First-principles data

| compound | symmetry | system | method | remark | cell volume per atom [Å³ per atom] | measured |
|---|---|---|---|---|---|---|
| C16H4F6P2Se2 | P-1 | - | rVV10 | - | 12.7 | - |
| delta-molybdenum mononitride | P6_3mc | at 10 GPa | PET-MAD-S 1.6 (machine-learned potential) | - | 9.7 | MoN (P63mc) at ambient pressure: volume = 10.01 Å³/atom (diffraction) |
| Sc6TeSe | Amm2 | +1% biaxial strain in the (001) plane | r2SCAN meta-GGA | - | 22.8 | - |
| W2CoIrSi2 | R-3m | - | r2SCAN+rVV10 | - | 15.7 | - |
| AlPbRh4Sc2 | P4/mmm | - | r2SCAN meta-GGA | - | 16.0 | - |
| Al6CoWTa | P2 | - | EAM (force field) | - | 16.6 | - |
| Ir4ScMg | F-43m | - | AM05+U | - | 16.2 | - |
| Al8Au | I4/mmm | (100) plane strained biaxially by -0.75% | EAM (force field) | - | 16.6 | - |
| 1T-tantalum(IV) sulfide | - | - | LDA+SOC | - | 17.9 | TaS2 (Fmm2): volume = 35.06 Å³/atom (diffraction) |
| AlAgMg2Te4 | I-42m | (100) plane strained biaxially by -1% | r2SCAN+rVV10 | - | 31.6 | - |
| CaSrBa2Li4P4 | C2/m | uniaxially strained by +1.5% along [100] | PET-OMat-S (machine-learned potential) | - | 23.3 | - |
| Al3Ga5Te3Se5 | P3m1 | at 1 GPa | HSE06+D3 | - | 26.2 | - |
| chalcopyrite zinc germanium arsenide | I-42d | at 1 GPa | HSE06 hybrid DFT | - | 22.4 | ZnGeAs2 (I-42d) at ambient pressure: volume = 22.40 Å³/atom (diffraction) |
| HgGeSe | Pmn2_1 | (001) plane strained biaxially by +1.2% | DFT-LDA | - | 24.2 | - |
| Sn2AuNi9 | P-3m1 | - | SG4 | - | 12.4 | - |
| Sr3SiO | Pnma | +1.2% biaxial strain in the (001) plane | GGA-PBEsol | - | 25.3 | unstrained Sr3SiO (Pnma): volume = 25.54 Å³/atom (diffraction) |
| AgSbO2 | R-3m | - | AM05 | - | 15.3 | - |
| Ni2Ru2MoTaSi6 | Cm | uniaxially strained by +2% along [001] | r2SCAN meta-GGA | - | 14.9 | - |
| AgBC4PN3 | R3m | uniaxially strained by -2.4% along [11-20] | r2SCAN meta-GGA | - | 20.2 | - |
| C10H8Cl2CuI2N2 | P-1 | uniaxially strained by +1% along [100] | r2SCAN+D3(BJ) | - | 13.5 | unstrained C10H8Cl2CuI2N2 (P-1): volume = 13.66 Å³/atom (120 K, diffraction) |
| Fe2Cr3O12 | P21/c | - | CHGNet 0.3.0 (machine-learned potential) | not the ground state | 15.7 | - |
| AlPdLa2 | P4/mmm | - | r2SCAN meta-GGA | doubtful: it relaxed to a cell whose proportions differ from the given one's by over 8% | 26.2 | - |
| Pd3Al | Pm-3m | - | r2SCAN meta-GGA | - | 14.5 | - |
| TaCo3Al2 | P4/mmm | - | TM | - | 12.1 | - |
| Cu2Te3 | R-3m | - | HSE06+D3(BJ) | - | 20.8 | - |
| nickeline (nickel arsenide) | P6_3/mmc | - | WC | - | 14.0 | volume = 14.07 Å³/atom (diffraction) |
| B2 NiTi | Pm-3m | - | HSE06 hybrid DFT | - | 13.3 | NiTi (P21/m): volume = 13.69 Å³/atom (diffraction) |
| Co2Rh | Fd-3m | - | BEEF-vdW | - | 12.4 | - |
| Sc4AsTeSeS | Imma | Imma ordering, 50% unlike pairs | GGA-PBEsol | - | 20.2 | - |
| SnSi5C2 | Pmm2 | - | PET-OMAD-S (machine-learned potential) | - | 14.5 | - |
| Ag4InGa | Cmcm | -0.5% biaxial strain in the (100) plane | PET-OMAD-S (machine-learned potential) | - | 17.4 | - |
| MoNbN2 | P-6m2 | - | TM | - | 10.4 | - |